Simulation summary

HfV6Ge6 [P6/mmm], W substituting for V, 1 in 18 / DFT (r2SCAN) / lattice parameter a: 5.162 Å / c-axis lattice parameter: 8.396 Å / average bond length at the dopant site (10 nearest neighbors): 2.631 Å / per-atom volume change ΔV/V0: 0.545 %
VHf2TaC4 [R-3m], Nb substituting for Hf, 1 in 8 / MS-PBEl (remark: doubtful: it includes the strain energy of another functional's geometry) / substitution energy E_sub: 0.9 eV
TiNi6SiGe3 [#187] / DFT-PBEsol / formation energy: -0.5 eV per atom
trigonal Ge2Bi2Te5, arsenic replacing tellurium (As_Te) (next to 3 Bi and 3 Ge), 1-in-20 replacement / DFT (LDA) (remark: doubtful: it includes the strain energy of another functional's geometry) / substitution energy E_sub: 0.6 eV
Ga5HfMg2 [#139] / HISS / average DOS within approximately ±0.2 eV of the Fermi level: 0.256 states/eV per atom
AlZnCuNi [#216], (110) surface, film 8.2 angstroms in thickness / vdW-DF3-opt1 / average DOS within approximately ±0.2 eV of the Fermi level: 0.399 states/eV per atom
DyFe4Cu3O12 [Im-3], Re substituting for Fe, 1 in 8 / SCAN+rVV10 / average DOS within approximately ±0.4 eV of the Fermi level: 0.391 states/eV per atom / spin polarization near EF: -22.01 % / largest on-site spin moment: 4.896 μB
Co3Ti2Sc [#123], neutral antisite cobalt on the titanium sublattice (Co_Ti), 24-atom host supercell / r2SCAN+rVV10 / average DOS within approximately ±0.4 eV of the Fermi level: 0.508 states/eV per atom / spin polarization near EF: 33.00 % / total spin moment ms of the cell: 11.03 μB / largest on-site spin moment: 2.098 μB
Bi4Hf5 [#87], neutral hafnium vacancy (V_Hf) (13-fold site), 27-atom host supercell / DFT (r2SCAN) / average outward breathing displacement of the defect's nearest neighbours: -0.037 Å / largest displacement magnitude among host-lattice atoms: 0.246 Å
CuAgB2F10 [P4] / DFT (r2SCAN) (remark: doubtful) / average DOS within approximately ±0.4 eV of the Fermi level: 0.079 states/eV per atom / largest on-site spin moment: 0.815 μB
YS2 [#14] / DFT-PBEsol (remark: doubtful: the gap is so narrow that the bands may be crossed or inverted) / calculated min. direct gap: 0.852 eV
NiMn3 [#139] / DFT (LDA) (remark: doubtful) / magnetic moment per atom: 0.2 μ_B/atom
InK4Br5 [#87], (001) surface, film 6.5 angstroms in thickness / HISS (remark: doubtful: it includes the strain energy of another functional's geometry) / γ_surf: 0.1 J/m^2
BiGa16Se15 [#156] / r2SCAN+D3(BJ) / lattice parameter a: 7.544 Å / c-axis lattice parameter: 16.23 Å
CdZr [#129], (110) surface, film 8.7 angstroms in thickness / v2-sregTM / average DOS within approximately ±0.2 eV of the Fermi level: 0.874 states/eV per atom
Zn2CdSTe2 [#119] / DFT-PBEsol / Debye characteristic temperature from elastic data: 216.2 K
AlIrFeMn [#160], cobalt replacing iridium (Co_Ir), 1-in-8 replacement / DFT (r2SCAN) (remark: doubtful: the cell isn't fully relaxed) / average DOS within approximately ±0.4 eV of the Fermi level: 0.639 states/eV per atom / spin polarization near EF: -24.72 % / total spin moment ms of the cell: 17.68 μB / largest on-site spin moment: 3.654 μB
In4Zn3CaN4 [#107] / PET-OMAD-S (machine-learned potential) (remark: doubtful: it relaxed to a cell whose proportions differ from the given one's by over 8%) / maximum phonon frequency at Γ (simulation cell): 557.5 cm⁻¹ / ΔE_mix vs. P4/nmm CaInN and P4/nmm ZnInN: 93.22 meV atom⁻¹
BaLiP [#187], neutral lithium vacancy (V_Li), pure-element reservoirs, 54-atom supercell / r2SCAN+D4 / ΔEf: 1.8 eV
Cr2MoAu12 [I4/m] / DFT (r2SCAN) / formation energy: 0.0 eV per atom
CaBi2O4 [Fdd2], (010) surface, 6.0 Å film / DFT-PBEsol / γ_surf: 0.5 J/m^2
Nb6MnRh [Pm-3], Au substituting for Rh, 1 in 4 / DFT (r2SCAN) / substitution energy E_sub: 0.6 eV
NiNbTe5 [#63], two-dimensional (2D) nanosheet, 2 ML / rVV10 / calculated band-gap energy: 0.0 eV
PtFeTi2Sb2 [#122], (110) surface, film 8.5 angstroms in thickness / r2SCAN+rVV10 / γ_surf: 1.9 J/m^2
ScY3C2Se2 [#156], (11-20) surface, film 3.7 angstroms in thickness / DFT (r2SCAN) / electron affinity χ: 2.2 eV
InNi2La [#51], lead replacing indium (Pb_In), 1-in-8 replacement / DFT-PBEsol / average DOS within approximately ±0.4 eV of the Fermi level: 0.660 states/eV per atom
MnBiO3 [#62] / DFT-PBEsol / calculated band-gap energy: 0.0 eV [measured: MnBiO3 (monoclinic distorted perovskite, C2/c): band gap 0.9 eV (powder, soft X-ray emission and absorption)]
SnTi2Hf2S10 [#12], two-dimensional (2D) nanosheet, 2 ML / HSE06+D3(BJ) / IP: 6.9 eV
CdTl2GeS4 [#121] / MGGAC / average electron effective mass: 0.41 mₑ
Ta2Si [#62], (100) surface, film 10.1 angstroms in thickness / MS-PBEl / calculated band-gap energy: 0.0 eV [measured: bulk Ta2Si (I4/mcm): band gap 0 eV (metallic, no gap)]
RhW [#51], (100) surface, film 8.8 angstroms in thickness / DFT-PBEsol / γ_surf: 2.8 J/m^2
Al4PtCo3 [#123] / DFT (r2SCAN) / average DOS within approximately ±0.4 eV of the Fermi level: 0.452 states/eV per atom